* WAlO4 [Cmmm]: GGA-PBEsol volume 9.9 Å³/atom [experimental value: WAlO4 (C2/m): volume = 9.78 Å³/atom (diffraction)]
* TaNb₃AsP₃ [Cm]: GGA-PBEsol density of states within about 0.2 eV of the Fermi level 0.141 states/eV per atom
* C₁₆H₆F₄N₂O₂ [P2₁/c], P = 4 GPa: rVV10 (remark: doubtful) hole mass (harmonic mean over directions) 2.893 m_e
* sodium ruthenium oxide (NaRuO₃) [R-3c]: r²SCAN (remark: not the ground state) magnetic moment 0.45 μB/atom
* LaMgGa4 [P6/mmm]: LAK formation energy -0.48 eV/atom
* Mg5ZnS4Te2 [P3m1]: PET-MAD-S 1.6+D3(BJ) (machine-learned potential) bulk modulus 51 GPa
* Y₅CSe₄ [I4/m]: GGA-PBEsol lowest optical phonon at the zone centre (negative if imaginary) 84.95 cm⁻¹
* Ag2YAsO4 [P2/m], on the lattice of Na2YAsO4: GGA-PBEsol density of states within about 0.2 eV of the Fermi level 0.045 states/eV per atom
* LaGaN2 [P3121], -1.2% uniaxial strain along [0001]: HSE calculated smallest direct gap 4.063 eV, hole mass (harmonic mean over directions) 1.151 m_e, energy relative to the unstrained cell 1.262 meV/atom, uniaxial stress, positive in tension -1.444 GPa
* Mn₅Pd intermetallic [P-3m1], using the Co₅Pd cell parameters: r²SCAN (remark: doubtful) magnetic moment 1.61 μB/atom
* ZnSiO₃ [R3c]: GGA-PBEsol hole mass (harmonic mean over directions) 1.988 m_e, shear modulus (Hill average) 146.2 GPa, Young's modulus (Hill average) 366.8 GPa, elastic constant C11 511.5 GPa, elastic constant C12 190.8 GPa
* zinc gallium tin nitride (ZnGa₂SnN₄) [Pm]: PET-OMAD-S (machine-learned potential) bulk modulus 157 GPa
* silver gold chloride (AgAuCl₄) [C2/m], +1.5% strain applied along the [001] axis: HSE06+D3 calculated band gap 1.93 eV
* Zr₃CO [R-3]: GGA-PBEsol density of states within about 0.2 eV of the Fermi level 0.433 states/eV per atom
* Nb2Ag [P4/nmm]: SevenNet-l3i5 (machine-learned potential) formation energy 0.09 eV/atom
* Ni₃Fe₃Cu₂ intermetallic [Cmmm]: HSE12s (remark: doubtful: the cell isn't fully relaxed) volume 12.9 Å³/atom